DFT results

crystal	symmetry	system	experimental value	theory	volume [Å³/atom]
CsCl-type ScRu	-	under 6 GPa pressure	ScRu (Pm-3m) at ambient pressure: volume 16.43 Å³/atom (diffraction)	TPSS	15.7
BaCaHf2O6	Amm2	-	-	PBEsol	13.9
B2NP	P3m1	+0.5% uniaxial deformation along [1-100]	-	PBEsol	8.7
SrTiO3 (strontium titanate)	Amm2	under 3 GPa pressure	SrTiO3 (Pm-3m) at ambient pressure: volume 11.91 Å³/atom (diffraction)	PET-MAD-S 1.6+D3(BJ) (machine-learned potential)	11.6